compound; space group; case; method; remark; result; lab value
IrNi2ZnB; P4/mmm; -; DFT (PBEsol); -; bulk modulus 215 GPa; -
TiZnSb; P4/nmm; -; hybrid DFT (HSE06); -; density of states within about 0.2 eV of the Fermi level 0.648 states/eV per atom; -
BaPdF6; Fm-3m; -; SevenNet-l3i5 (machine-learned potential); -; "shear modulus (Hill average) 9.63 GPa; Young's modulus (Hill average) 26.66 GPa; elastic constant C11 82.39 GPa; elastic constant C12 16.78 GPa; elastic constant C44 2.82 GPa; Poisson's ratio (Hill average) 0.385"; -
GaBrI2; P-1; 2 GPa; HSE06+D3; without LO-TO splitting; highest zone-center phonon 302 cm⁻¹; -
MnPd2PtO6; Cmmm; biaxially strained by +1.5% in the (001) plane, cell otherwise fixed; DFT (r2SCAN); without LO-TO splitting; highest zone-center phonon 682 cm⁻¹; -
CuAgGeS2Te; P1; -; r2SCAN+D3(BJ); -; energy of mixing from Ag2GeS2Te and Cu2GeS2Te in the Imm2 structure -2.667 meV/atom; -
Sr2Ca4Te5Se; C2/m; -; r2SCAN+D3(BJ); doubtful: it includes the strain energy of another functional's geometry; energy of mixing from SrCa2Te3 and SrCa2Se3 in the Immm structure 10.40 meV/atom; -
GaAl2SbAs2; Imm2; -; DFT (r2SCAN); doubtful; hole mass (harmonic mean over directions) 0.208 m_e; -
RbGeP; R3m; -; r2SCANh+SOC; -; calculated band gap 1.32 eV; -
SrCuSi; I41md; -; r2SCAN+SOC; -; volume 22.2 Å³ per atom; -
NbIr2Cu; P4/mmm; -; PBEsol+SOC; -; calculated band gap 0.00 eV; -
Cu3Ag; I4/mmm; -; DFT (LDA); -; "density of states within about 0.2 eV of the Fermi level 0.293 states/eV per atom; mean Fermi velocity 10.95 10⁵ m/s"; -
AlRh; I41/amd; -; PBEsol+DMFT; -; "largest lasting moment of a d shell in the paramagnet 0.098 μB; largest instantaneous moment of a d shell 1.142 μB; mass enhancement of the quasiparticles 1.139"; -
YPdCu4; R3m; -; MACE-MPA-0 (machine-learned potential); -; formation energy -0.32 eV per atom; -
SrZn2O3; Immm; biaxially strained by -4.5% in the (001) plane; rigid-ion Morse (force field); -; volume 11.4 Å³ per atom; -
Mo3AsP2; P-62c; -; SCAN+rVV10; -; volume 14.8 Å³ per atom; -
PbSiN2; I-42d; -; DFT (PBEsol); -; lowest optical phonon at the zone centre (negative if imaginary) -181.1 cm⁻¹; -
PbCdSn2Se4; P2/m; -; MACE-MPA-0 (machine-learned potential); -; lowest optical phonon at the zone centre (negative if imaginary) 33.96 cm⁻¹; -
CaGaAlSe2S2; P21; -; DFT (r2SCAN); -; electron effective mass 0.49 electron masses; -
Sr2Pd3; Immm; -; DFT (r2SCAN); -; formation energy -0.63 eV per atom; -
ScTe; P63/mmc; at 3 GPa; DFT (r2SCAN); -; volume 24.4 Å³ per atom; ScTe (P63/mmc) at ambient pressure: volume = 24.71 Å³/atom (293 K, diffraction)
Pd7Zn; Fm-3m; -; GFN1-xTB (tight binding); -; bulk modulus 124 GPa; -
In2BNSb2; Cm; -; DFT (r2SCAN); -; lowest optical phonon at the zone centre (negative if imaginary) 44.71 cm⁻¹; -
MgAgGaTe3; Cm; -; optPBE-vdW; -; volume 33.0 Å³ per atom; -
CdHg3S3Se; R3m; -; hybrid DFT (HSE06); -; calculated band gap 0.33 eV; -
GaAl3Sb3As; Pmm2; biaxially strained by +0.75% in the (100) plane; DFT (r2SCAN); -; calculated smallest direct gap 0.864 eV; -
Sr3Ca2ZnN3Cl3; Cm; -; DFT (r2SCAN); -; static dielectric constant 11.8; -
RhCu; P4mm; -; PET-OMat-S (machine-learned potential); without LO-TO splitting; highest zone-center phonon 247 cm⁻¹; -
Cd5S4Se; R3m; -; TASK; -; calculated band gap 2.20 eV; -
CsRbHOCl; P1; -; DFT (PBEsol); -; "lowest optical phonon at the zone centre (negative if imaginary) 32.59 cm⁻¹; mean electronic relative permittivity 2.536; long-wavelength refractive index (mean over directions) 1.593"; -
OsSi4P4; P1; -; PET-OMAD-S (machine-learned potential); -; volume 16.7 Å³ per atom; -
NbS2; R-3m; 1 GPa; r2SCAN+D3(BJ); -; volume 19.3 Å³ per atom; -